PBEsol run on InNbO4 [P-4m2], external pressure of 2 GPa finished: atomic volume = 11 Å^3/atom; vs experiment: InNbO4 (P2/c) at ambient pressure: volume 11.96 Å³/atom (diffraction)
PBEsol run on Sr2HfTiO6 [P4/mmm], external pressure of 12 GPa finished: atomic volume = 12 Å^3/atom
PBE run on Zr2MnGeSi3 [Cmcm] finished: atomic volume = 16 Å^3/atom
MACE-MPA-0 (machine-learned potential) run on AlIn2GaN2As2 [P2] finished: atomic volume = 19 Å^3/atom
optB88-vdW run on AgInI4 [R-3m] finished: atomic volume = 36 Å^3/atom
SevenNet-0+D3(BJ) (machine-learned potential) run on ZrSiN2O [Cc] finished: atomic volume = 16 Å^3/atom
optB88-vdW run on YTaO4 [P-4m2], external pressure of 9 GPa finished: atomic volume = 11 Å^3/atom; vs experiment: YTaO4 (P2/c) at ambient pressure: volume 12.21 Å³/atom (diffraction)
MACE-MPA-0 (machine-learned potential) run on stannite-type Cu2FeSnSe4, -1% [110] uniaxial strain finished: atomic volume = 23 Å^3/atom
GFN1-xTB (tight binding) run on MnP-type NiSi [Pnma] (remark: doubtful: it relaxed to a cell whose proportions differ from the given one's by over 8%) finished: atomic volume = 14 Å^3/atom; vs experiment: volume 12.10 Å³/atom (diffraction)
r2SCAN run on TiNbGe2Si2 [F222] finished: atomic volume = 15 Å^3/atom
PBE run on Zn7S2Se5 [R3m], +1.5% [0001] uniaxial strain finished: atomic volume = 23 Å^3/atom
PBE run on Pt3Co2Al5 [C2/m] finished: atomic volume = 14 Å^3/atom